Calculated properties

- GaBr<sub>2</sub>I [P-1], at 4 gigapascals: BEEF-vdW calculated band-gap energy 2.27 eV
- SrC<sub>2</sub> [P4<sub>2</sub>/mnm]: LC-ωPBE calculated band-gap energy 8.51 eV
- BeAl<sub>2</sub>SiP<sub>4</sub> [I-42m]: HISS calculated band-gap energy 2.35 eV
- In<sub>4</sub>Al<sub>2</sub>NSb<sub>5</sub> [Pm]: MS-B86bl calculated band-gap energy 0.00 eV
- ZnPbAs2 [I-42d]: HSE06 hybrid DFT calculated band-gap energy 0.00 eV
- Sr2NiAuN [P4/mmm]: DFT (PBEsol) calculated band-gap energy 0.00 eV
- Na<sub>2</sub>TlInBr<sub>4</sub> [P2/m], -1.5% axial strain in the [100] direction: N12-SX calculated band-gap energy 3.35 eV
- InSeF [P6<sub>3</sub>mc]: HSE06 hybrid DFT calculated band-gap energy 0.97 eV
- Cd<sub>3</sub>HgTe<sub>4</sub> [P-43m]: B3LYP calculated band-gap energy 1.37 eV [experiment: Cd0.75Hg0.25Te (alloy, F-43m): optical gap = 1.03 eV (film, electrodeposited, annealed at 300 C, optical absorption)]
- Cu2SiS3 [Cmc21], +2% uniaxial strain along [100], other dimensions held: r²SCAN+rVV10 calculated band-gap energy 1.54 eV [experiment: unstrained Cu2SiS3 (phase not stated): band gap = 2.56 eV]
- SrCaY2Au4Zn4 [C2/m, monoclinic]: DFT-LDA calculated band-gap energy 0.00 eV
- Rh<sub>6</sub>SnSb [Fm-3m]: TPSS calculated band-gap energy 0.00 eV
- CsHO [Cmc2<sub>1</sub>]: r²SCAN-L calculated band-gap energy 4.12 eV
- RbAsF<sub>4</sub> [C2]: HSE06 hybrid DFT calculated band-gap energy 6.24 eV
- SnHg<sub>4</sub>Se<sub>2</sub>Te<sub>3</sub> [R3m]: DFT-LDA calculated band-gap energy 0.00 eV
- KLaIn<sub>2</sub>Br<sub>6</sub> [R3]: HISS+SOC calculated band-gap energy 4.27 eV
- Sc<sub>4</sub>TiO<sub>8</sub> [C2/m], biaxially strained by +0.75% in the (010) plane: DD-r²SCANH calculated band-gap energy 5.23 eV
- YTaGe [P4/nmm]: HISS+SOC calculated band-gap energy 0.00 eV
- HfTiO<sub>4</sub> [I4<sub>1</sub>md], +1.2% axial strain in the [001] direction: DD-PBE0+SOC calculated band-gap energy 4.05 eV [experiment: HfTiO4 (orthorhombic, Pbcn): optical gap = 3.42 eV (film, as deposited, indirect allowed transition, XPS Hf:Ti 0.48:0.52, optical absorption)]
- post-perovskite MgSiO<sub>3</sub>: rev-vdW-DF2 calculated band-gap energy 4.97 eV [experiment: MgSiO3 (enstatite, Pbca): band gap = 8.8 eV (300 K, normal-incidence specular reflectance)]
- AsCrF<sub>6</sub> [R-3]: r²SCAN50 calculated band-gap energy 8.34 eV
- CsKPdH<sub>2</sub> [I4mm]: HSE06 hybrid DFT calculated band-gap energy 1.76 eV
- SrCaAu2P2 [Imm2]: CAM-B3LYP calculated band-gap energy 1.96 eV
- InSbSe<sub>4</sub> [C2/m]: HSE12s+SOC calculated band-gap energy 0.00 eV
- 6H-SiC [P6<sub>3</sub>mc], biaxially strained by +1.6% in the (0001) plane: DD-PBE0 calculated band-gap energy 2.84 eV [experiment: unstrained SiC (6H, P63mc): band gap = 3.03 eV (300 K)]
- Cs<sub>2</sub>TlVSe<sub>4</sub> [I-42m], at 2 gigapascals: DD-r²SCANH calculated band-gap energy 2.69 eV
- InAl<sub>2</sub> [R-3m]: HSE12s calculated band-gap energy 0.00 eV
- Mg<sub>2</sub>Pt [I4/mcm], fixed Mg<sub>2</sub>Ni cell: HSE06 hybrid DFT calculated band-gap energy 0.00 eV
- AuSn [R-3m]: HSE06 hybrid DFT calculated band-gap energy 0.00 eV [experiment: AuSn (B8_1, P63/mmc): band gap = 0 eV (a metal, no gap)]
- SrMg<sub>2</sub>As<sub>2</sub> [P-3m1]: HSE06 hybrid DFT calculated band-gap energy 1.96 eV
- scheelite-type CaMoO<sub>4</sub>, -1% axial strain in the [001] direction: DD-r²SCANH calculated band-gap energy 6.07 eV [experiment: unstrained CaMoO4 (I41/a): band gap = 4.76 eV (single crystal, optical absorption edge)]
- Rb<sub>2</sub>AgAlCl<sub>6</sub> [Fm-3m]: LDA (VWN) calculated band-gap energy 1.97 eV